Calculated properties

## LaCo2BP [I4mm]
optB86b-vdW results
density of states within about 0.4 eV of the Fermi level: 0.631 states/eV per atom

## CoPtNi2 [I-4m2]
PBEsol+SOC results
net moment: 0.83 μB/atom

## chalcopyrite CuGaS2 [I-42d], Ti substituting for Ga, 10% Ti
DD-PBE0 results
theoretical widest gap near the Fermi level: 1.676 eV
theoretical gap between filled and empty levels: 1.676 eV
net spin moment of the cell: 1 μB
largest spin moment on one atom: 0.804 μB
measured: undoped CuGaS2 (chalcopyrite, I-42d): band gap 2.4 eV

## MnIr2Al3 [P4/mmm], substitutional Pb on the Al site (8-fold site), 1/12 substitution
r2SCAN results
density of states within about 0.4 eV of the Fermi level: 0.298 states/eV per atom
spin polarisation near the Fermi level: -26.88 %
net spin moment of the cell: 11.26 μB
largest spin moment on one atom: 3.089 μB

## La2Cu2Ga [Immm]
EV93 results
density of states within about 0.2 eV of the Fermi level: 0.955 states/eV per atom

## YScInN3 [P2/m], substitutional O on the N site (next to 3 In, 1 Sc and 2 Y), 1/12 substitution
r2SCAN results
lattice constant a: 5.769 Å
lattice constant b: 3.327 Å
lattice constant c: 8.057 Å
mean distance from the doped site to its 6 nearest neighbours: 2.386 Å
change in volume per atom: -0.195 %

## TaSiGe [Fmm2]
SCAN+rVV10 results
remark: doubtful: it includes the strain energy of another functional's geometry
energy of mixing from TaGe2 and TaSi2 in the I4/mmm structure: 13.42 meV/atom

## CoFeNiO4 [Imma], neutral O-site vacancy (next to 1 Co, 1 Fe and 2 Ni), 28-atom simulation cell, with respect to the elemental phases
PBEsol results
remark: doubtful
defect formation energy: 3.41 eV

## SiBiTe3, neutral Te on the Bi site in a sheet, 30-atom simulation cell, with respect to the elemental phases
r2SCAN results
remark: doubtful
defect formation energy: 1.87 eV

## CoO [P63mc], (10-10) surface, 7.0 Å film
PBEsol results
remark: not the ground state
net moment: 1.18 μB/atom

## MgHfZn11 [P-1], Ga substituting for Zn (next to 10 Zn), 1 in 22
r2SCAN+SOC results
density of states within about 0.4 eV of the Fermi level: 0.220 states/eV per atom

## FrY2F7 [Cmmm], substitutional O on the F site (site 2 of 3), 1/21 substitution
DD-PBE0 results
remark: doubtful
theoretical widest gap near the Fermi level: 7.188 eV

## WMn2Al [Fm-3m]
PBEsol results
net moment: 0.24 μB/atom

## RaCa2As2(10-11) [P-3m1], 11.2 Å thick layer
LDA results
remark: doubtful: it includes the strain energy of another functional's geometry
surface energy: 0.51 J/m2

## Sc4CS3 [I4/mmm]
SevenNet-l3i5 (machine-learned potential) results
shear modulus (Hill average): 62.92 GPa
Young's modulus (Hill average): 156.7 GPa
elastic constant C11: 240.3 GPa
elastic constant C12: 49.26 GPa
elastic constant C13: 43.92 GPa
elastic constant C33: 178.4 GPa

## HfNb3C2N2(010) [Cm], 4.6 Å thick layer
optB88-vdW results
remark: doubtful: it includes the strain energy of another functional's geometry
surface energy: 3.13 J/m2

## YPt5Al2(100) [I4/mmm], 6.1 Å thick layer
PBEsol results
work function: 4.46 eV

## CrRh5(10-10) [P-62m], 12.0 Å thick layer
r2SCAN results
density of states within about 0.2 eV of the Fermi level: 1.371 states/eV per atom

## LaPdAgSn2 [P4/nmm]
PBEsol results
energy of formation: -0.70 eV/atom

## TiGeO4 [C2/m]
HSE12s results
theoretical smallest direct gap: 5.269 eV

## V3C [Cmcm]
PBEsol results
density of states within about 0.2 eV of the Fermi level: 0.529 states/eV per atom
shear modulus (Hill average): 143.5 GPa
Young's modulus (Hill average): 364.5 GPa
Poisson's ratio (Hill average): 0.270
longitudinal speed of sound in a polycrystal: 8.365 km/s
transverse speed of sound in a polycrystal: 4.695 km/s

## Ni2B [I4/mcm], Mn substituting for Ni, 1 in 16
PBEsol results
substitution energy: 0.27 eV

## Ru3Pt4NiAl4 [Cm], Pb substituting for Pt (next to 3 Al and 5 Ru), 1 in 12
r2SCAN results
substitution energy: 1.91 eV

## InSbS [Cm]
LDA results
mean electron mass: 0.17 m_e